tetragonal BaFeCoP2 in I-4m2, No. 119 by r2SCAN meta-GGA → incompressibility 101 GPa
tetragonal LaScCo4Ni2C2 in I4/mmm, No. 139 by MS-PBEl → volume per atom 11.9 Å³/atom
KLaTi2O6 in C2/m by SCAN (remark: doubtful: it includes the strain energy of another functional's geometry) → ΔE_f -3.32 eV/atom
CuPt4 in I4/m by r2SCAN meta-GGA (remark: without LO-TO splitting) → highest Γ-point phonon frequency 182 1/cm
Ca2AuPd in Fm-3m by DFT (PBEsol) → ΔE_f -0.69 eV/atom
SnPb3S3Se in R3m by DFT-LDA → volume per atom 24.8 Å³/atom
rhombohedral CdPb3S3Se in R3m, No. 160 by sX-LDA → theoretical bandgap 0.78 eV
orthorhombic ordered Hf0.75Ti0.25Ir in Imm2, No. 44, -0.5% biaxial strain in the (100) plane by r2SCAN meta-GGA (remark: without LO-TO splitting) → highest Γ-point phonon frequency 241 1/cm
rhombohedral BiInS2 in R3m, No. 160 by B3PW91 (remark: doubtful: the step to a band edge, which was taken from another method's bands, may not hold here) → theoretical min. direct gap 0.807 eV
ScSbO4 in C2/m by r2SCAN meta-GGA → volume per atom 13.7 Å³/atom
tetragonal HfIn2 in P4/mmm, No. 123 by HSEsol → density of states within about 0.2 eV of the Fermi energy 0.585 states/eV per atom, Fermi-surface average of v_F 5.929 10⁵ m/s, arithmetic mean of the Voigt and Reuss shear moduli 28.04 GPa, VRH-averaged elastic modulus E 75.49 GPa, elastic tensor component C11 128.7 GPa, elastic tensor component C12 30.60 GPa
monoclinic Ag2Al2SeS3 in C2, No. 5 by HSE06 hybrid DFT → ΔE_f -0.87 eV/atom
monoclinic BaSr5SSe3Te2 in Cm, No. 8, -0.8% uniaxial strain along [100] by HSE06 hybrid DFT → theoretical bandgap 2.60 eV
cubic Hf2CuGa in Fm-3m, No. 225 by DFT-LDA → volume per atom 16.5 Å³/atom
monoclinic Cu2Sn2AsBiSb2 in C2, No. 5 by DFT (PBEsol) → volume per atom 27.3 Å³/atom
rhombohedral Zr2ZnN in R-3m, No. 166 by r2SCAN meta-GGA → ΔE_f -1.09 eV/atom
monoclinic Ba2CaWO6 in C2/m, No. 12 by PET-OMat-S (machine-learned potential) → volume per atom 15.5 Å³/atom [experimental value: Ba2CaWO6 (I4/m): volume = 14.81 Å³/atom (diffraction)]
tetragonal PdAg3 in I4/mmm, No. 139 by DFT (PBEsol) → resistivity ρ at 300 K 1.8 uOhm cm
trigonal KGaPH in P3m1, No. 156 by DFT (PBEsol) → arithmetic mean of the Voigt and Reuss shear moduli 26.35 GPa, VRH-averaged elastic modulus E 64.46 GPa, elastic tensor component C11 106.1 GPa, elastic tensor component C12 28.35 GPa, elastic tensor component C13 19.49 GPa
rhombohedral In3GaAlSb5 in R3m, No. 160 by r2SCAN meta-GGA → lattice constant a 4.523 Å, c lattice constant 55.46 Å, calculated density 5.324 g cm⁻³, mean distance to the closest neighbouring atom 2.732 Å, shortest bond length from Sb to its first coordination sphere 2.658 Å, maximum first-shell Sb–neighbour separation r_max 2.841 Å
trigonal LaMnSbO6 in P312, No. 149, -2% biaxial strain in the (10-10) plane by r2SCAN meta-GGA → lowest optical phonon frequency at Γ (imaginary shown as negative) 118.4 1/cm
orthorhombic CdMnS2 in Pmm2, No. 25 by DFT (PBEsol) (remark: not the ground state; without LO-TO splitting) → highest Γ-point phonon frequency 305 1/cm
rhombohedral LaHI2 in R3m, No. 160 by rVV10 → elastic tensor component C33 34.81 GPa, elastic tensor component C44 7.93 GPa, Voigt-Reuss-Hill Poisson ratio ν_VRH 0.258
trigonal LaAlGe2 in P-3m1, No. 164 by DFT (PBEsol) (remark: without LO-TO splitting) → highest Γ-point phonon frequency 280 1/cm
SiGe in P63mc by HSE06 hybrid DFT → theoretical bandgap 1.06 eV [experimental value: Si0.5Ge0.5 (alloy, amorphous): optical gap = 1.43 eV (film, hydrogenated a-Si,Ge:H, about 50 at.% Ge, magnetron sputtered, Tauc plot)]
monoclinic LaYTl2Te2S2 in P2/m, No. 10 by DFT-LDA (remark: doubtful: it includes the strain energy of another functional's geometry) → ΔE_f -1.19 eV/atom
trigonal CsRb3Na2P2 in P3m1, No. 156 by DFT (PBEsol) → polycrystalline shear wave velocity 1.663 km/s, Debye temperature Θ_D from the average sound velocity 169.6 K
CaAcGaO4 in I4mm by HISS+SOC → theoretical min. direct gap 5.663 eV
K2NiF4-type Rb2ZnF4 by r2SCAN meta-GGA → lowest optical phonon frequency at Γ (imaginary shown as negative) 78.79 1/cm, direction-averaged optical dielectric constant 2.204, polarization-averaged long-wavelength refractive index 1.484, birefringence (n_e − n_o) -0.009
Ti2Mo2Cu in I4/mmm by r2SCAN meta-GGA → theoretical bandgap 0.00 eV
orthorhombic Cs2H2FBr3 in Fmm2, No. 42 by optB88-vdW (remark: doubtful) → directionally averaged hole effective mass (harmonic mean) 0.937 m_e
monoclinic CsRbAuF6 in Cm, No. 8, +3% biaxial strain in the (010) plane by HSE06 hybrid DFT → theoretical bandgap 0.00 eV